{"compound": "As2Cu2Y", "space_group": "Pnma, #62", "method": "r2SCAN", "formation energy from the elements [eV atom⁻¹]": -0.69}
{"compound": "MnNiS2", "space_group": "R-3m, #166", "system": "double counting: following, kelvin: 600", "method": "PBEsol+DMFT at 600 K", "magnetic-ion PDOS normalized to the total DOS at the poorer DMFT gap edge (0 when the gap is absent or determined by a wide band) [%]": 28}
{"compound": "GeMg5Sb2", "space_group": "R-3m, #166", "method": "r2SCAN", "magnetic moment per atom [Bohr magnetons per atom]": 0.00}
{"compound": "MnO2Zn", "space_group": "Pmn21, #31", "method": "r2SCAN+U", "stabilisation energy of spiral magnetic order with respect to the lowest-energy collinear order [meV per magnetic atom]": 2.3, "spin-spiral rotation angle per unit length [° per nm]": 442, "modulation period of the spiral spin structure [angstrom]": 8, "canting angle from collinear alignment of the spin spiral's closest spins that rotate relative to each other [degrees]": 72}
{"compound": "Ge4Rh4U3", "space_group": "Immm, #71", "method": "r2SCAN", "crystallographic density Dx [g/cm³]": 11.31, "decomposition energy ΔEd (compound minus competing phases) [meV atom⁻¹]": 8, "crystal binding energy relative to isolated atoms [eV atom⁻¹]": 5.60, "total density of states (TDOS) at EF [per eV per atom]": 0.70}
{"compound": "Fe2N4Na3", "space_group": "P-1, #2", "method": "PBEsol+DMFT at 600 K", "magnetic-ion PDOS normalized to the total DOS at the poorer DMFT gap edge (0 when the gap is absent or determined by a wide band) [%]": 0.0, "average long-lived magnetic moment of the Fe atoms from DMFT [μB]": 0.7}
{"compound": "Co2CuS3", "space_group": "C2221, #20", "method": "r2SCAN", "largest site-resolved magnetic moment [μB]": 2.09, "μ_0M_s [T]": 0.00, "magnitude of the spin polarization at the Fermi level [%]": 0.0, "energy of the lowest non-ferromagnetic order relative to the ferromagnetic state [meV per magnetic atom]": -67}
{"compound": "Al3F13Rb2Tl2", "space_group": "C2/m, #12", "method": "r2SCAN+rVV10", "formation energy from the elements [eV atom⁻¹]": -3.37}
{"compound": "MoGeSb", "space_group": "Immm", "method": "the learned potential PET-MAD, at its own relaxed structure and not DFT's", "MLIP-relaxed volume [A^3/atom]": 19.04, "E_f (MLIP energies, MLIP-relaxed geometries) [eV atom⁻¹]": -0.004, "formation energy with respect to competing phases, with relaxations and energies from the same ML interatomic potential [meV atom⁻¹]": 93}
{"compound": "Os3ReTh2", "space_group": "P63/mmc, #194", "method": "r2SCAN", "formation energy from the elements [eV atom⁻¹]": -0.23}
{"compound": "K2ZnP2O7 (dipotassium zinc diphosphate)", "space_group": "P42/mnm, #136", "method": "r2SCAN+rVV10", "atomic volume [A^3/atom]": 14.3, "measured": "volume 14.56 Å³/atom (diffraction)"}
{"compound": "Ag2Se4SnSr", "space_group": "I222, #23", "method": "HSEsol", "formation energy from the elements [eV atom⁻¹]": -0.80}
{"compound": "TaTe2 (tantalum(IV) telluride)", "space_group": "R-3m, #166", "method": "r2SCAN+D3", "formation energy from the elements [eV atom⁻¹]": -0.39}
{"compound": "LuSbO4", "space_group": "P-1", "method": "r2SCAN", "shear modulus [GPa]": 75, "Young's modulus [GPa]": 195}
{"compound": "NaCa4GaO6", "space_group": "C2/m", "method": "r2SCAN", "crystallographic density Dx [g/cm³]": 3.82, "crystal binding energy relative to isolated atoms [eV atom⁻¹]": 5.19}
{"compound": "Li3Ni2O6Rh", "space_group": "C2, #5", "method": "r2SCAN+U", "crystallographic density Dx [g/cm³]": 5.31, "decomposition energy ΔEd (compound minus competing phases) [meV atom⁻¹]": 23, "total density of states (TDOS) at EF [per eV per atom]": 0.24}
{"compound": "Cd2In3NdPt3", "space_group": "Amm2, #38", "method": "r2SCAN", "formation energy from the elements [eV atom⁻¹]": -0.63}
{"compound": "VMoCr2Ge", "space_group": "R3m", "method": "r2SCAN", "formation energy from the elements [eV atom⁻¹]": -0.12}
{"compound": "CsSbBr6", "space_group": "R-3m", "method": "HSE06", "calculated band gap [eV]": 1.09}
{"compound": "LaYNi2O6", "space_group": "R3", "method": "r2SCAN+U", "calculated smallest valence-to-conduction band separation at the same k-point [eV]": 0.47}
{"compound": "As2Mn4Zr", "space_group": "P42/mnm, #136", "method": "PBEsol", "magnetic moment per atom [Bohr magnetons per atom]": 0.00}
{"compound": "Ag7Ga5Mg4", "space_group": "P-43m, #215", "method": "PBE", "formation energy from the elements [eV atom⁻¹]": -0.12}
{"compound": "LiO2V", "space_group": "Cm, #8", "method": "PBE", "atomic volume [A^3/atom]": 8.6}
{"compound": "LiNiO2", "space_group": "I41/amd", "method": "r2SCAN", "remark": "the magnetic order is undecided", "magnetic moment per atom [Bohr magnetons per atom]": 0.25}
{"compound": "BaNiO6Te2", "space_group": "P-3, #147", "method": "r2SCAN+U", "crystallographic density Dx [g/cm³]": 4.57, "decomposition energy ΔEd (compound minus competing phases) [meV atom⁻¹]": 272}
{"compound": "F4O4Si3", "space_group": "I-42d, #122", "method": "DD-r2SCANH", "calculated band gap [eV]": 12.03}
{"compound": "molysite (iron trichloride)", "method": "r2SCAN+U+rVV10", "calculated difference between the minimum direct gap and the fundamental band gap of the freestanding monolayer [eV]": 0.22, "single-layer E_vac − E_VBM (E_vac − EF for a metal) [eV]": 8.04, "vacuum-level shift from one side of a freestanding layer to the other [eV]": 0.00, "calculated band gap shift of the free-standing single layer relative to the bulk [eV]": 0.00, "total magnetic moment per area of an isolated single layer [μB per nm²]": 31.2}
{"compound": "Ni2O6Te", "space_group": "P42/mnm, #136", "method": "r2SCAN+U", "atomic volume [A^3/atom]": 10.1}
{"compound": "CsTlCl2", "space_group": "Fm-3m", "method": "r2SCAN+rVV10", "crystallographic density Dx [g/cm³]": 5.52, "decomposition energy ΔEd (compound minus competing phases) [meV atom⁻¹]": 27, "crystal binding energy relative to isolated atoms [eV atom⁻¹]": 3.19}
{"compound": "Ga2Gd4Ni3Os3", "space_group": "C2/m, #12", "method": "r2SCAN", "formation energy from the elements [eV atom⁻¹]": -0.38}
{"compound": "B2La3N4", "space_group": "Immm, #71", "method": "r2SCANh", "crystallographic density Dx [g/cm³]": 6.43, "decomposition energy ΔEd (compound minus competing phases) [meV atom⁻¹]": -15, "measured": "density 6.42 g/cm³ (orthorhombic, calculated from X-ray cell, X-ray diffraction)"}
{"compound": "NiAs-type NiTe", "space_group": "P63/mmc", "method": "PBEsol", "atomic volume [A^3/atom]": 17.7, "measured": "volume 18.15 Å³/atom (diffraction)"}